Zr8Al3In (Imm2) / N12 / E_f: -0.35 eV/atom
Cd₂Cu₄Se₅Si₂Te₃ (Cm) / PET-MAD-S 1.6 (machine-learned potential) / GH: 17.21 GPa / VRH-averaged elastic modulus E: 46.42 GPa / highest zone-center phonon frequency of the computed cell: 374.9 cm⁻¹ / ΔE_mix vs. Aem2 Cu₂CdSiTe₄ and Aem2 Cu₂CdSiSe₄: 13.00 meV atom⁻¹ / Voigt-Reuss-Hill Poisson ratio ν_VRH: 0.348 / polycrystalline longitudinal sound velocity: 3.675 km/s
MgMoO₆Sc₂ (R3), Mg_{Sc}⁰ center (site 1 of 2), 40-atom cell / HSE06 / calculated width of the largest electronic gap close to EF: 2.325 eV / calculated gap between the highest occupied and lowest unoccupied levels: 0.000 eV / net μ_spin per cell: 7 Bohr magnetons / max. atomic spin moment ms: 1.244 Bohr magnetons
AgPd₅Zn₄ (P4/mmm), Zn_{Pd}⁰ center (13-fold site), 40-atom cell, from the pure elements / PBEsol / ΔEf: 0.40 eV
CrO₄Sc (Cmcm), vanadium dopant on a Cr site, 1 in 6 / HSE06 / DOS within ~0.4 eV of EF: 0.000 states/eV per atom / net μ_spin per cell: 5 Bohr magnetons / max. atomic spin moment ms: 0.843 Bohr magnetons
AgGaHg₂Se₄ (I-42m), Bi_{Hg} center, 1 in 8 / r²SCAN / a: 6.138 Å / unit-cell edge length c: 11.86 Å / average nearest-neighbor distance at the 4-coordinate dopant site: 2.843 Å / volumetric strain based on volume per atom: 2.595 %
CoNi3Ge2Si2 (Amm2), Pt substituting for Co, 1 in 4 / r²SCAN / ΔE_sub: -0.47 eV
AuNbS₃ (P2₁/m), two-dimensional (2D) nanosheet, 1 layer / rVV10 / ionization potential: 5.73 eV
(010)-oriented Br₅Ca₄P surface (C2/m), 8.3 Å film / HSE06 / electron affinity (EA): 2.18 eV
μ-phase Ni₇Ta₆ / r²SCAN+rVV10 / calculated energy gap: 0.00 eV
Sr2RuGaN (P4/mmm), neutral N vacancy, 30-atom cell, from the pure elements / r²SCAN / ΔEf: 3.65 eV
AlHfPd₅ (P4/mmm), Au_{Pd} center (12-fold site), 1 in 20 / r²SCAN / DOS within ~0.4 eV of EF: 0.158 states/eV per atom
CeNi4B (P6/mmm) / r²SCAN / a: 4.957 Å / unit-cell edge length c: 6.964 Å; vs expt.: a = 5.005 Å (298 K)
alpha-CrO₄Sr₂ (I4/mmm) / r²SCAN / magnetic moment per atom: 0.29 μB per atom
ScNbO4 (I41/a) / PBEsol / calculated energy gap: 3.34 eV; vs expt.: ScNbO4 (monoclinic wolframite-type, P2/c): band gap 4.8 eV (powder, UV-vis diffuse reflectance)
(10-11)-oriented hexagonal diamond silicon surface (P6₃/mmc), 10.3 Å film, hydrogen-capped / PBEsol / electron affinity (EA): 3.85 eV
(110)-oriented GaPdRhZn surface (P4mm), 10.7 Å film / r²SCAN+rVV10 / E_surf: 1.66 J m⁻²
AlCFeLa₂ (P4/mmm) / LDA+SOC / DOS within ~0.4 eV of EF: 0.829 states/eV per atom / max. atomic spin moment ms: 0.224 Bohr magnetons / highest atom-resolved orbital moment mL in absolute value: 0.029 Bohr magnetons
Tl2PtCl5Br (I4mm), (100) surface, 10.4 Å film / r²SCAN+rVV10 / ionization potential: 7.08 eV
SnO2 (Pnma), (100) surface, 9.2 Å film / HISS / calculated minimum direct band gap: 2.979 eV; vs expt.: SnO2 (P42/mnm): band gap 3.6 eV (n-type)
BaITe (Immm) / SevenNet-0 (machine-learned potential) / GH: 6.56 GPa / VRH-averaged elastic modulus E: 17.45 GPa / Voigt-Reuss-Hill Poisson ratio ν_VRH: 0.330 / polycrystalline longitudinal sound velocity: 2.317 km/s / shear sound speed (polycrystalline): 1.167 km/s / Debye temperature derived from elastic moduli: 109.5 K
B₂Ga₂O₇Sr (Cmcm) / AM05 / calculated width of the largest electronic gap close to EF: 4.144 eV / calculated gap between the highest occupied and lowest unoccupied levels: 4.144 eV
NbNi8 (I4/mmm), (100) surface, 15.0 Å film / PBEsol / E_surf: 2.80 J m⁻²
Ca2TaPt3Ge4 (C222), Al substituting for Ge (site 3 of 3), 1 in 12 / HSE06 / DOS within ~0.4 eV of EF: 0.340 states/eV per atom
AgInNb (Cmcm) / r²SCAN+SOC / calculated energy gap: 0.00 eV
Cl₆K₃Y (R-3) / r²SCAN / a: 7.813 Å / unit-cell edge length c: 18.57 Å
HZnOF (Pnma) / HSE06 / calculated width of the largest electronic gap close to EF: 4.761 eV / calculated gap between the highest occupied and lowest unoccupied levels: 4.761 eV; vs expt.: HZnOF (Pna21): optical gap 3.6 eV (298 K, direct transition assumed, UV-Vis Tauc plot)
(010)-oriented AlTi₂ surface (Pnma), 9.0 Å film / LDA (remark: doubtful: it includes the strain energy of another functional's geometry) / E_surf: 2.27 J m⁻²
InMg₇ (C2/m), Zn_{In} center, 1 in 4 / r²SCAN / a: 6.316 Å / b lattice parameter: 6.295 Å / unit-cell edge length c: 9.444 Å / average nearest-neighbor distance at the 12-coordinate dopant site: 3.085 Å / volumetric strain based on volume per atom: -1.373 %
pyrite-type ruthenium(IV) oxide, Au_{Ru} center, 1 in 16 / PBEsol / DOS within ~0.4 eV of EF: 0.500 states/eV per atom
RuSiZn₂, slab cut parallel to the (10-10) plane, about 10 Å thick (on the ordered crystal's own axes), with Rh for the outermost Ru / LDA (remark: doubtful) / DOS within ~0.2 eV of EF: 0.322 states/eV per atom
AsNaO₇PSc (P1) / r²SCANh / calculated energy gap: 5.98 eV